First-principles data

According to r2SCAN, spinel MnCr2S4 has a calculated band gap of 1.4 eV.

According to HSE06, K2MnSn3O8 (space group R3m) has a calculated band gap of 2.2 eV.

At the HSE06 level, Ca2H3Br (space group P-3m1, No. 164) shows a calculated band gap of 2.5 eV.

At the HSE06 level, Al5As3Se3 (space group Pmm2) shows a calculated band gap of 2.0 eV.

According to HSE06, Ca2ZrO4 (space group Pbam, No. 55) has a calculated band gap of 5.5 eV.

According to r²SCAN+rVV10, Sb2TeSe2 (space group R-3m, No. 166) has a calculated band gap of 0.4 eV.

According to GW (G0W0@r²SCAN), orthorhombic perovskite NdScO3 (remark: 4f levels left out) has a calculated band gap of 6.9 eV. In the lab, NdScO3 (Pnma) shows a band gap of 5.52 eV (film, ellipsometry).

According to HSE06, Mg3Hg (space group P6_3/mmc, No. 194) has a calculated band gap of 0.0 eV. In experiments on it, the band gap is 0 eV (hP8 (Na3As), a metal, no gap).

At the GW (G0W0@r²SCAN) level, cubic KAlO2 shows a calculated band gap of 6.1 eV.

According to HSE06, AgZn2AlTe4 (space group I-42m, No. 121) has a calculated band gap of 2.1 eV.

According to G0W0 with spin-orbit coupling, Al2Se3 (space group Cc, No. 9) has a calculated band gap of 3.5 eV. Experimentally, Al2Se3 (Cc) has a band gap of 3.1 eV.

At the r2SCAN level, NbNi15Sb4 (space group P4/mmm, No. 123) shows a calculated band gap of 0.0 eV.

According to r2SCAN, UNbC2 (space group R-3m, No. 166) (NSP calculation) has a calculated band gap of 0.0 eV.

At the HSE06 level, LiAlO2 (space group P4_12_12, No. 92) shows a calculated band gap of 6.5 eV.

At the HSE06 level, low cordierite Mg2Al4Si5O18 shows a calculated band gap of 6.7 eV.

According to HSE06, wurtzite ZnTe (space group P63mc) has a calculated band gap of 2.4 eV. Experimentally, ZnTe (P63mc) has a band gap of 2.3 eV (nanostructure, micro-photoluminescence of single nanowires at room temperature).

At the r2SCAN level, olivine-type CaYGaO4 (space group Pnma, No. 62) shows a calculated band gap of 4.3 eV.

According to HSE06, wolframite-type MnMoO4 has a calculated band gap of 2.2 eV.

At the r²SCANh level, ZnV3O7 (space group Pnma, No. 62) shows a calculated band gap of 2.6 eV.

According to GW (G0W0@HSE06), Cs2AgAlF6 (space group R-3m) has a calculated band gap of 7.8 eV.

At the r2SCAN level, Ba3SrI8 (space group Pm, No. 6) shows a calculated band gap of 3.8 eV.

At the r2SCAN level, LaV3O9 (space group C2221) shows a calculated band gap of 3.0 eV.

According to r2SCAN, Sc3MgIn4 (space group I4/mmm, No. 139) has a calculated band gap of 0.0 eV.

At the HSE06 level, Ga4SnO8 (space group C2/m, No. 12) shows a calculated band gap of 4.0 eV.

At the GW (G0W0@r²SCAN) level, Li2CaSiO4 (space group I-42m, No. 121) shows a calculated band gap of 8.6 eV.

According to HSE06, BaAg2O2 (space group I4_1/amd, No. 141) has a calculated band gap of 3.1 eV.

At the HSE06 level, Sr2Sb2O7 (space group Imma) shows a calculated band gap of 3.3 eV. In experiments on it, the band gap is 3.86 eV.

According to HSE06, Ruddlesden-Popper Sr3Fe2O6 (space group I4/mmm) has a calculated band gap of 3.3 eV.

According to HSE06, Na2MgGeO4 (space group Pc, No. 7) has a calculated band gap of 5.2 eV.

At the HSE06 level, LiNiMnO4 (space group Imma, No. 74) shows a calculated band gap of 2.1 eV.

According to HSE06, Pd2S3 (space group Pmmn, No. 59) has a calculated band gap of 1.1 eV.

According to r2SCAN, Ti3SiC2 MAX phase has a calculated band gap of 0.0 eV. Measurements on it find a band gap of 0 eV (a metal, no gap).